Simulation summary

compound & space group & case & method & result & measured \\
\hline
HfGa$_{2}$BaO$_{6}$ & R$\bar{3}$, No. 148 & - & LC-ωPBE & computed lowest direct bandgap 10.73 eV & - \\
CuMgRbTe$_{2}$ & I$\bar{4}$m2, No. 119 & - & DFT-PBEsol & elastic tensor component C$_{33}$ 37.70 GPa; elastic tensor component C$_{44}$ 10.78 GPa; Poisson's ratio (Hill) 0.280; speed of sound (longitudinal, polycrystalline) 2.948 km s⁻¹; speed of sound (shear waves, polycrystal) 1.629 km s⁻¹; elastic Debye temperature θ$_{D}$ 176.2 K & - \\
CdAg$_{4}$Sc$_{5}$ & P4/mmm, No. 123 & - & hybrid DFT (HSE06) & B$_{0}$ 80 GPa & - \\
Cu$_{3}$ZnS$_{4}$ & P$\bar{4}$3m, No. 215 & - & vdW-DF3-opt1 & density of states within about 0.2 eV of the Fermi energy 0.649 states/eV per atom & - \\
Al$_{2}$PtRh$_{2}$IrMn$_{2}$ & P$\bar{4}$m2, No. 115 & P$\bar{4}$m2-type order, 100% pairs of dissimilar atoms & HSEsol & net magnetization 1.18 Bohr magnetons per atom & - \\
AlPdZrLi & P4$_{2}$/mmc, No. 131 & - & DFT (LDA) & computed energy gap 0.00 eV & - \\
B2 RuTa & Pm$\bar{3}$m, No. 221 & - & DFT-PBEsol & optical reflectivity at a wavelength of 589 nm 48.89 %; index of refraction at 589 nm 4.250; extinction coefficient at 589 nm 2.387; index of refraction at 193 nm 1.419 & - \\
MgTe & F$\bar{4}$3m, No. 216 & - & hybrid DFT (HSE06) & computed lowest direct bandgap 3.255 eV; directional harmonic mean hole mass ⟨1/m$_{h}$*⟩⁻¹ 0.426 m_0 & band gap = 3.67 eV (2 K) \\
MgCd$_{3}$Se$_{4}$ & R3m, No. 160 & - & GW (G0W0 from r2SCAN) & computed lowest direct bandgap 1.947 eV & - \\
Cu$_{2}$La$_{3}$ & I4/mmm, No. 139 & - & hybrid DFT (HSE06) & average volume per atom 27.9 Å^3/atom & - \\
Al$_{3}$Ga$_{2}$BAs$_{6}$ & Cm, No. 8 & under biaxial strain of +2.4% in the (010) plane & DFT (r2SCAN) & unit cell dimension a 20.80 Å; lattice parameter b 3.864 Å; cell length c 6.965 Å; volumetric mass density 4.276 g/cm³; average nearest-neighbor distance 2.358 Å; min. As–1NN distance 2.161 Å & - \\
VTa$_{2}$TiS$_{8}$ & P2/m, No. 10 & - & BEEF-vdW & average volume per atom 20.9 Å^3/atom & - \\
Ge$_{2}$Si$_{2}$C & Imm2, No. 44 & pressurized to 12 GPa & DFT (r2SCAN) & average volume per atom 15.5 Å^3/atom & - \\
TiSHCl & R3m & -0.8% biaxial strain in the (0001) plane & HSE06+D3 & computed energy gap 2.17 eV & - \\
Ga$_{2}$In$_{2}$PAs$_{3}$ & F$\bar{4}$3m, No. 216 & - & hybrid DFT (HSE06) & energy relative to the Cmm2 ordering 13.01 meV per atom & - \\
HfSn$_{2}$GeO$_{6}$ & R3, No. 146 & keeping the Sn$_{2}$HfSiO$_{6}$ lattice & HSE12 & computed energy gap 2.76 eV & - \\